r2SCAN predicts that BaMn2Sb2 in I4/mmm has a computed least direct gap of 0.78 eV. Experimentally, it has a band gap of 0.41 eV (tetragonal ThCr2Si2-type, four-probe electrical resistivity).
r2SCAN gives ZnAlPSe in Pmn2_1 a computed least direct gap of 2.74 eV.
HSE06 predicts that Bi2Ti2O5Se2 in I4/mmm has a computed least direct gap of 2.07 eV, a density of 6.46 g/cm³ and an energy above competing phases of 113 meV/atom.
HSE06 gives BaP2N4 in Imm2 a computed least direct gap of 5.23 eV.